Calculated properties

Q: What does PBE give for intermetallic CoPt3Al6 [P3m1]?
A: The average DOS within approximately ±0.4 eV of the Fermi level is 0.326 states/eV per atom.

Q: What does r²SCAN+rVV10 give for Al substituting for Ti in 1T-TiSe2 [P-3m1] (1 in 9)?
A: The average DOS within approximately ±0.4 eV of the Fermi level is 0.205 states/eV per atom.

Task: estimate the PBEsol result for Mn_Li (next to 1 Cd, 10 Li and 3 Zn) in ordered Li3Cd0.5Zn0.5 [R-3m] (1 in 24).
Answer: average DOS within approximately ±0.4 eV of the Fermi level 0.459 states/eV per atom, spin polarisation of the electronic states near the Fermi level -11.75 %, net μ_spin per cell 3.966 μ_B and maximum local spin moment 3.699 μ_B

Q: What does TPSS give for Nb2Se5Te3W2 [P3m1]?
A: The average DOS within approximately ±0.4 eV of the Fermi level is 0.437 states/eV per atom.

Q: What does r2SCAN give for C2NbSi [P3m1]?
A: The average DOS within approximately ±0.4 eV of the Fermi level is 0.332 states/eV per atom.

Task: estimate the PBE result for YNbSi4 [Amm2].
Answer: average DOS within approximately ±0.4 eV of the Fermi level 0.289 states/eV per atom

Q: What does r2SCAN give for Sn3C2Ge [P63mc]?
A: The average DOS within approximately ±0.4 eV of the Fermi level is 0.193 states/eV per atom.

Q: What does WC give for Ge_Sb (5-fold site) in lanthanum palladium antimonide LaPd2Sb2 [P4/nmm] (12.5% Ge)?
A: The average DOS within approximately ±0.4 eV of the Fermi level is 0.439 states/eV per atom.

Q: What does PBE+D3(BJ) give for Cl_S in 2H-tantalum disulphide [P6_3/mmc] (6.25% Cl)?
A: The average DOS within approximately ±0.4 eV of the Fermi level is 0.527 states/eV per atom.

Q: What does SCAN give for SrAu2Ge2 [Fmmm]?
A: The average DOS within approximately ±0.4 eV of the Fermi level is 0.331 states/eV per atom.

Q: What does PBE give for the lead cadmium telluride PbCdTe2 [R-3m] (remark: doubtful)?
A: The average DOS within approximately ±0.4 eV of the Fermi level is 0.135 states/eV per atom.

Task: estimate the r²SCAN+rVV10 result for the rhenium ruthenium boride ReRuB4 [P-6m2].
Answer: average DOS within approximately ±0.4 eV of the Fermi level 0.187 states/eV per atom

Q: What does PBE give for NbC (columbium carbide) [I4/mmm] (under +1.6% of biaxial strain in the (001) plane)?
A: The average DOS within approximately ±0.4 eV of the Fermi level is 0.389 states/eV per atom.

Q: What does rev-vdW-DF2 give for neutral V_Nb in 2H-niobium(IV) sulfide (24-atom cell)?
A: The average DOS within approximately ±0.4 eV of the Fermi level is 0.629 states/eV per atom.

Q: What does PW91 give for the titanium tantalum aluminum carbide Ti5TaAl2C4 [P3m1]?
A: The average DOS within approximately ±0.4 eV of the Fermi level is 0.326 states/eV per atom.

Task: estimate the PBEsol result for LaRu2Si2 [I4/mmm].
Answer: average DOS within approximately ±0.4 eV of the Fermi level 0.483 states/eV per atom

Task: estimate the LAK result for the tantalum niobium carbide TaNbC [P31m].
Answer: average DOS within approximately ±0.4 eV of the Fermi level 0.368 states/eV per atom

Task: estimate the LDA result for A15 AuNb3.
Answer: average DOS within approximately ±0.4 eV of the Fermi level 1.138 states/eV per atom

Q: What does PBEsol give for intermetallic Cd3AgZn4 [Im-3m]?
A: The average DOS within approximately ±0.4 eV of the Fermi level is 0.283 states/eV per atom and the AgZn–CdZn mixing energy (Pm-3m endmembers as reference) is 6.431 meV atom⁻¹.

Task: estimate the PBE result for beta-niobium subnitride.
Answer: average DOS within approximately ±0.4 eV of the Fermi level 0.417 states/eV per atom

Q: What does PBE give for C14 TaCo2 [P63/mmc]?
A: The average DOS within approximately ±0.4 eV of the Fermi level is 1.383 states/eV per atom.

Q: What does LDA give for Ge2PbSi [P-4m2]?
A: The average DOS within approximately ±0.4 eV of the Fermi level is 0.123 states/eV per atom.

Q: What does PBE give for Y_Sc in NiAs-type scandium monotelluride [P6_3/mmc] (under +1% of biaxial strain in the (0001) plane, 1 in 18)?
A: The average DOS within approximately ±0.4 eV of the Fermi level is 0.743 states/eV per atom.

Q: What does PBE give for fcc iridium?
A: The average DOS within approximately ±0.4 eV of the Fermi level is 1.001 states/eV per atom, the polarization-averaged intraband plasma energy is 10.38 eV and the (ρλ)_avg over directions is 3.746 10⁻¹⁶ Ω m².
Measurements on Ir (Fm-3m) find a product of resistivity and mean free path of 3.8 10⁻¹⁶ Ω m² (film, 295 K, by Fuchs' model, Fuchs-Sondheimer fit of resistivity against thickness).

Q: What does PBE give for ordered Hf0.75Ti1.25N [Amm2]?
A: The average DOS within approximately ±0.4 eV of the Fermi level is 0.485 states/eV per atom.

Task: estimate the r2SCAN result for neutral V_Ga (site 2 of 4) in Al2Ga4N5P [P3m1] (36-atom cell).
Answer: average DOS within approximately ±0.4 eV of the Fermi level 0.164 states/eV per atom

Task: estimate the PBE result for Nb_W in ordered W0.25Mo0.75 [P4/mmm] (under +1.5% of biaxial strain in the (001) plane, 25% Nb).
Answer: average DOS within approximately ±0.4 eV of the Fermi level 0.543 states/eV per atom

Q: What does PBE give for La_Sr in intermetallic SrCa5 [C2/m] (1 in 6)?
A: The average DOS within approximately ±0.4 eV of the Fermi level is 1.270 states/eV per atom.

Task: estimate the PBEsol result for ordered LiMg0.25Hg0.75 [Im-3m].
Answer: average DOS within approximately ±0.4 eV of the Fermi level 0.349 states/eV per atom

Task: estimate the PBE result for P_C (site 2 of 5) in C5Si3Ta2 [Cm] (1 in 15).
Answer: average DOS within approximately ±0.4 eV of the Fermi level 0.232 states/eV per atom

Task: estimate the PBE result for B2 AuY.
Answer: average DOS within approximately ±0.4 eV of the Fermi level 0.682 states/eV per atom, polarization-averaged intraband plasma energy 5.215 eV and (ρλ)_avg over directions 12.50 10⁻¹⁶ Ω m²

Q: What does PBEsol give for AlCo3 [Pm-3m]?
A: The average DOS within approximately ±0.4 eV of the Fermi level is 1.452 states/eV per atom, the spin polarisation of the electronic states near the Fermi level is -66.97 %, the maximum local spin moment is 1.285 μ_B, the polarization-averaged intraband plasma energy is 4.368 eV, the (ρλ)_avg over directions is 7.748 10⁻¹⁶ Ω m² and the mixing energy relative to Al and Co in the Fm-3m structure is -194.9 meV atom⁻¹.